First-principles data

YCoGa5 in P4/mmm, at 1.5 GPa
functional: r2SCAN
V/N: 17 A^3/atom

hexagonal CoAg in P-6m2, no. 187
functional: PBE
near-Fermi-level density of states (DOS, window half-width ≈ 0.2 eV): 0.976 states/eV per atom
average Fermi velocity: 3.492 10⁵ m/s
near-E<sub>F</sub> spin polarization: -69.26 %
maximum local spin moment: 1.787 μ_B

tetragonal Pb<sub>8</sub>Sb<sub>4</sub>OH<sub>2</sub> in I4/mmm, no. 139, lattice parameters set to Ba<sub>8</sub>Sb<sub>4</sub>OH<sub>2</sub> values
functional: PBEsol
near-Fermi-level density of states (DOS, window half-width ≈ 0.4 eV): 0.435 states/eV per atom

AlIn2P2As in I-4m2
functional: PBEsol
computed energy band gap: 0.9 eV

orthorhombic FeZn<sub>3</sub>C<sub>4</sub> in Immm, no. 71, at 12 GPa
functional: PBE
V/N: 10 A^3/atom

MnCuZnAl in P4mm, at 4 GPa
functional: PBE
unit-cell edge length a: 2.735 Å
cell length c: 6.841 Å
crystal density: 6.844 g/cm³
mean nearest-neighbour distance: 2.572 Å
minimum distance from Al to its nearest neighbors: 2.568 Å
d<sub>max</sub> from Al to its first coordination shell: 2.735 Å

rhombohedral HfSiC<sub>2</sub> in R3m, no. 160, +1.12% [11-20]/[1-100] shear strain
functional: PET-OMat-S (machine-learned potential)
strain energy per atom: 0.422 meV/atom
shear stress τ: 0.983 GPa

hexagonal CdZn<sub>2</sub>Se<sub>3</sub> in P6<sub>3</sub>mc, no. 186
functional: PBE
V/N: 26 A^3/atom

NbWS<sub>4</sub>, 2D slab, under an in-plane biaxial strain of +1.2%
functional: RPBE
workfunction: 5.8 eV

tetragonal Ba<sub>2</sub>ZrPbO<sub>6</sub> in P4/mmm, no. 123
functional: SevenNet-l3i5 (machine-learned potential)
shear modulus (VRH average): 73.28 GPa
VRH-averaged elastic modulus E: 184.2 GPa
elastic stiffness constant C<sub>11</sub>: 241.8 GPa
elastic stiffness constant C<sub>12</sub>: 69.81 GPa
elastic stiffness constant C<sub>13</sub>: 69.67 GPa
elastic stiffness constant C<sub>33</sub>: 234.3 GPa

trigonal Bi<sub>3</sub>Te<sub>2</sub>Se in P3m1, no. 156
functional: PBEsol+D3
remark: doubtful: the gap is so narrow that the bands may be crossed or inverted
computed direct band gap: 0.077 eV

In3Ga5Te3Se5 in P3m1, +3% biaxial strain in the (0001) plane
functional: PBE+D3(BJ)
strain energy per atom: 10.88 meV/atom
mean biaxial stress (tension positive): 2.101 GPa

rhombohedral ordered In<sub>1.5</sub>Ga<sub>0.5</sub>O<sub>3</sub> in R3, no. 146, +1.5% [11-20]/[0001] shear strain
functional: PBE
strain energy per atom: 0.506 meV/atom
shear stress τ: 0.869 GPa

Cd2ZnCl6 in P-3m1, +3% uniaxial strain along [11-20]
functional: PBE
computed energy band gap: 3.6 eV

orthorhombic Ba<sub>2</sub>Ta<sub>2</sub>O<sub>7</sub> in Imma, no. 74, +2.25% biaxial strain parallel to (010)
functional: PET-MAD-S 1.6 (machine-learned potential)
strain energy per atom: 10.64 meV/atom
mean biaxial stress (tension positive): 5.008 GPa

Ge3Si3N8 in C2, -1.6% biaxial strain in the (001) plane
functional: PBEsol
strain energy per atom: 8.331 meV/atom
mean biaxial stress (tension positive): -8.071 GPa

trigonal TaWMo in P3m1, no. 156
functional: r2SCAN
remark: doubtful: it includes the strain energy of another functional's geometry
formation energy: 0.3 eV/atom

AuScSn2O6 in Pmm2, at 2.5 GPa
functional: PET-MAD-S 1.6 (machine-learned potential)
V/N: 13 A^3/atom

cubic aluminium antimonide
functional: PBEsol
computed energy band gap: 1.1 eV
experimental value: band gap 1.58 eV (indirect)

tetragonal Sr<sub>2</sub>ZrNbO<sub>6</sub> in P4/mmm, no. 123
functional: LDA
near-Fermi-level density of states (DOS, window half-width ≈ 0.2 eV): 0.209 states/eV per atom

orthorhombic TiWO<sub>4</sub> in Cmmm, no. 65
functional: PBE
unit-cell edge length a: 6.676 Å
b-axis lattice constant: 6.917 Å
cell length c: 2.870 Å
crystal density: 7.411 g/cm³
mean nearest-neighbour distance: 1.989 Å
minimum distance from W to its nearest neighbors: 1.968 Å

VSe2, sheet
functional: LDA (VWN)
maximum local spin moment: 0.757 μ_B

t-elemental selenium
functional: vdW-DF-cx
computed energy band gap: 0.3 eV
experimental value: band gap 1.8 eV (grey (trigonal))

Cr2F5 in C2/c, spins alternating (110) planes
functional: vdW-DF2
V/N: 13 A^3/atom
experimental value: Cr2F5 (C2/c): volume 12.85 Å³/atom (diffraction)

tetragonal CsLiPb<sub>2</sub>Cl<sub>6</sub> in P4/mmm, no. 123
functional: LDA
unit-cell edge length a: 5.496 Å
cell length c: 11.02 Å
crystal density: 3.825 g/cm³
mean nearest-neighbour distance: 2.968 Å

zinc-blende BP in F-43m
functional: LDA
Hill-averaged Poisson ratio: 0.136
empirical Vickers hardness estimate: 25.35 GPa
polycrystalline longitudinal elastic wave velocity v<sub>l</sub>: 11.43 km s⁻¹
polycrystalline transverse sound velocity: 7.420 km s⁻¹
Debye temperature from elastic constants: 1077 K
experimental value: Poisson's ratio 0.19, microindentation hardness 37 GPa (sphalerite, low-temperature form), Debye temperature 985 K

fcc nickel
functional: LDA+SOC
near-Fermi-level density of states (DOS, window half-width ≈ 0.2 eV): 1.767 states/eV per atom
average Fermi velocity: 2.703 10⁵ m/s
maximum local spin moment: 0.669 μ_B
experimental value: ordered moment 0.62 μB (for Ni, neutron scattering)

trigonal Ba<sub>2</sub>ZrVS<sub>6</sub> in P-3m1, no. 164
functional: PBE
near-Fermi-level density of states (DOS, window half-width ≈ 0.2 eV): 0.363 states/eV per atom
near-E<sub>F</sub> spin polarization: 57.48 %
maximum local spin moment: 0.498 μ_B

GeSi4C in P3m1
functional: PBEsol
near-Fermi-level density of states (DOS, window half-width ≈ 0.2 eV): 0.132 states/eV per atom

monoclinic tungstia in P2<sub>1</sub>/c, no. 14, under uniaxial strain of -2.4% in the [100] direction, other dimensions fixed
functional: PBE
computed energy band gap: 1.5 eV
experimental value: unstrained WO3 (P21/c): band gap 2.8 eV (approximate)

trigonal CdHgZn<sub>2</sub>S<sub>4</sub> in P3m1, no. 156, +1% biaxial strain parallel to (10-10)
functional: Stillinger-Weber (force field)
strain energy per atom: 1.861 meV/atom
mean biaxial stress (tension positive): 1.316 GPa

GeSiO4 in P2/c, +2% biaxial strain in the (001) plane, other dimensions held
functional: r2SCAN
computed direct band gap: 3.101 eV